First-principles data

Compound, Space group, Case, measured, Theory, Remark, Result
(11-20)-oriented hexagonal Ti4GaC2As surface, P-6m2, 6.2 Å thick layer, -, DFT-PBEsol, -, surface energy per unit area 2.37 J m⁻²
monoclinic Cd3HgSeTe3, Cm, -, -, r2SCAN+rVV10, -, directionally averaged hole effective mass (harmonic mean) 0.144 m_0
(11-20)-oriented trigonal BaGeOsO6 surface, P312, 10.3 Å thick layer, -, DFT-HSE06, -, mean nearest-neighbour distance 1.918 Å; slab thickness between the outermost nuclei 10.80 Å; min. internuclear distance 1.660 Å
monoclinic MgHgZnTe3, Cm, -, -, DFT-PBEsol, -, directionally averaged hole effective mass (harmonic mean) 0.178 m_0; GH 15.34 GPa; Hill Young's modulus EH 41.02 GPa; Poisson's ratio from the Hill-averaged bulk and shear moduli 0.337; polycrystalline longitudinal sound velocity 3.266 km/s
hexagonal Mn3Sn, P63/mmc, "gold-for-tin substitution (Au_Sn), substitution level 1/6", -, DFT-HSE06, doubtful: it includes the strain energy of another functional's geometry, substitutional energy -0.88 eV
(10-10)-oriented hexagonal Nb2IrCo3 surface, P63/mmc, 12.3 Å thick layer, -, HSE12s, -, computed bandgap energy 0.00 eV
rhombohedral CaPtAl2, R3m, "sodium-for-calcium substitution (Na_Ca), substitution level 1/8", -, DFT-r2SCAN, -, lattice parameter a 4.317 Å; unit-cell parameter c 15.92 Å; mean dopant-site bond length (CN = 11) 3.263 Å; ΔV/V (per-atom volumes) -0.139 %
triclinic CsSnFBr2, P-1, "neutral bromine self-interstitial (Br_i), supercell size: 30 atoms", -, DFT (LDA), -, computed largest energy gap near the Fermi level 2.132 eV; computed electronic gap between occupied and empty levels 0.282 eV
L12 titanium trialuminide, -, -, -, DFT-r2SCAN, -, density of electronic states g(E) within roughly 0.4 eV on either side of the Fermi level 0.515 states/eV per atom
BaSnNb2O8, C2/m, "(100) surface, 4.5 Å film", -, vdW-DF3-opt2, -, ionisation energy 6.15 eV
rhombohedral SrCaRuCuO6, R3, -, -, DFT-r2SCAN, doubtful: the cell and its end members may not have kept one structure, "E_mix (ref. Ca2RuCuO6 and Sr2RuCuO6, both R3) 17.50 meV/atom"
(110)-oriented cubic ZrRuFeSn surface, F-43m, 6.7 Å thick layer, -, DFT-r2SCAN, -, surface energy per unit area 1.69 J m⁻²
Ti5Sn2, C2/m, "neutral Sn vacancy, 28-atom cell, Sn-rich", -, DFT-r2SCAN, -, defect formation enthalpy ΔHf 3.57 eV
ε-indium monoselenide, -, "atomically thin sheet, 1 layer thick", "InSe (P-6m2): optical gap = 1.9 eV (film, 2 layers, 300 K, photoluminescence)", r2SCAN+D3(BJ), -, computed bandgap energy 2.03 eV
tetragonal V2Rh9Al, P4/mmm, -, -, r2SCAN+SOC, -, density of electronic states g(E) within roughly 0.4 eV on either side of the Fermi level 0.760 states/eV per atom
cubic RhPSe, P213, -, -, HSE03, -, computed bandgap energy 1.73 eV
orthorhombic Cd2Sn2As3P, Fmm2, -, -, DFT-HSE06, doubtful: it includes the strain energy of another functional's geometry, E_form -0.16 eV/atom
Mg3RuRh2Sn3, P-62m, "(10-10) surface, 6.5 Å film", -, DFT-PBEsol, -, E_vac − EF 4.23 eV
trigonal InGa3TeS3, P3m1, "zinc-for-gallium substitution (Zn_Ga) (site 1 of 3), substitution level 1/12", -, B3PW91, -, computed electronic gap between occupied and empty levels 0.000 eV
rhombohedral HfTeHI, R3m, -, -, SCAN, -, computed bandgap energy 1.64 eV
LaTiNi2Ge2, P-3m1, "(11-20) surface, 8.2 Å film", -, TASK, -, computed bandgap energy 0.00 eV
Ga5NPAs3, Cm, "(010) surface, 3.8 Å film", -, SG4, -, EA 3.37 eV
CdSn3Te4, P4/mmm, "(110) surface, 12.4 Å film", "CdSn3Te4 (rock salt, Fm-3m): optical gap = 0.8 eV (film, direct, optical transmittance)", DFT-HSE06, doubtful, computed smallest valence-to-conduction band gap at the same k-point 0.708 eV
tetragonal HfNi2ZnAl4, I4/mmm, "tungsten-for-hafnium substitution (W_Hf), substitution level 1/4", -, DFT-r2SCAN, -, substitutional energy 1.16 eV
Pt2S3Se, -, "neutral S-on-Se antisite in a sheet, 36-atom cell", -, DFT (LDA), doubtful, ionisation energy 6.28 eV
orthorhombic In2GeO, Fdd2, -, -, DFT-r2SCAN, -, lattice parameter a 7.760 Å; cell parameter along the b axis 7.764 Å; unit-cell parameter c 11.57 Å; crystal density 6.068 g/cc; mean nearest-neighbour distance 2.348 Å; average distance between Ge and its 4 nearest neighbours 2.602 Å
stannite Cu2ZnSiTe4, I-42m, "Sb substituting for Te, 1 in 16", -, MS-PBEl, doubtful: it includes the strain energy of another functional's geometry, substitutional energy 0.77 eV
(110)-oriented monoclinic WAlO4 surface, C2/m, 14.5 Å thick layer, -, r2SCAN+rVV10, -, EA 4.54 eV
monoclinic HfTiV2Se8, C2/m, "atomically thin sheet, layer count 2", -, rVV10, -, E_vac − EF 5.54 eV
orthorhombic Ta4Mo3Ir, Pmmm, "neutral vacant molybdenum site (Va_Mo) (8-fold site), supercell size: 32 atoms", -, HISS, -, density of electronic states g(E) within roughly 0.4 eV on either side of the Fermi level 0.465 states/eV per atom
hexagonal NbPdGe, P-62m, "neutral palladium antisite on the germanium site (Pd_Ge) (next to 3 Nb and 6 Pd), supercell size: 27 atoms", -, DFT (LDA), -, density of electronic states g(E) within roughly 0.4 eV on either side of the Fermi level 0.674 states/eV per atom
(11-20)-oriented NiAs-type IrSb surface, -, 12.0 Å thick layer, -, r2SCAN+SOC, -, E_vac − EF 4.95 eV